{"formula": "CdI2-type zirconium ditelluride", "xc": "rVV10", "mean atomic volume [Å^3/atom]": 31}
{"formula": "Pb2BiTaO6", "sg": "No. 38", "case": "+1% biaxial strain in the (001) plane", "xc": "PBEsol", "distance from tantalum to the furthest atom in its first coordination sphere [angstrom]": 1.927, "(001) out-of-plane strain [%]": -1.711}
{"formula": "AgCuSn2", "sg": "P-3m1", "xc": "PBE", "remark": "doubtful: it includes the strain energy of another functional's geometry", "formation energy per atom [eV atom⁻¹]": 0.0}
{"formula": "InAl2P3", "sg": "No. 156", "case": "at 8 GPa", "xc": "PBE", "static dielectric constant ε_0": 11}
{"formula": "ordered Sn0.5Ge0.25Si0.25", "sg": "No. 25", "case": "-1.5% uniaxial strain along [100]", "xc": "GFN1-xTB (tight binding)", "mean atomic volume [Å^3/atom]": 28}
{"formula": "BaCuF4", "sg": "No. 36", "case": "+1% uniaxial strain along [100]", "xc": "PBEsol", "electronic DOS in a window of about ±0.4 eV centered on the Fermi energy [states/eV per atom]": 0.317, "E_strain [meV/atom]": 0.330}
{"formula": "CdHgZn2Se4", "sg": "P3m1", "case": "on the lattice of CdHgZn2S4", "xc": "PBE", "electron band mass [m0]": 0.07}
{"formula": "NbWO5", "sg": "No. 38", "case": "-2.4% biaxial strain in the (001) plane", "xc": "PBE", "theoretical VBM–CBM gap [eV]": 0.0}
{"formula": "AgCdFeF6", "sg": "No. 150", "xc": "PBE+U", "mean atomic volume [Å^3/atom]": 15}
{"formula": "NaNbO3", "sg": "R3c", "case": "+0.8% biaxial strain in the (0001) plane", "xc": "PW91", "theoretical minimum direct band gap [eV]": 2.709, "expt.": "unstrained NaNbO3 (Pbcm): smallest direct gap = 4.45 eV (295 K, spectroscopic ellipsometry)"}
{"formula": "CdMnTi2O6", "sg": "R-3", "case": "R-3 order with 100% unlike pairs", "xc": "SevenNet-l3i5 (machine-learned potential)", "polycrystalline shear wave velocity [km s⁻¹]": 3.090, "Debye temperature derived from elastic moduli [K]": 455.3}
{"formula": "NaYbS2", "sg": "No. 166", "case": "-2% uniaxial strain along [0001]", "xc": "SevenNet-0+D3(BJ) (machine-learned potential)", "remark": "doubtful: it relaxed to a cell whose proportions differ from the given one's by over 8%", "E_strain [meV/atom]": 0.148, "longitudinal stress in uniaxial tension (+) or compression (−) [GPa]": -0.093}
{"formula": "LiAgSn2", "sg": "P-3m1", "case": "at 2 GPa", "xc": "PBE", "electronic DOS in a window of about ±0.2 eV centered on the Fermi energy [states/eV per atom]": 0.380, "Fermi velocity averaged over the Fermi surface [10⁵ m/s]": 9.868}
{"formula": "CaZn3O4", "sg": "No. 38", "xc": "PBE", "remark": "doubtful", "harmonic average of the effective mass of holes over crystal directions [m0]": 0.644}
{"formula": "ordered Hf0.5Ti0.5Si", "sg": "No. 26", "xc": "LDA", "mean atomic volume [Å^3/atom]": 15}
{"formula": "Mn3CoB4", "sg": "No. 6", "xc": "PBEsol", "magnetic moment [μB/atom]": 0.7}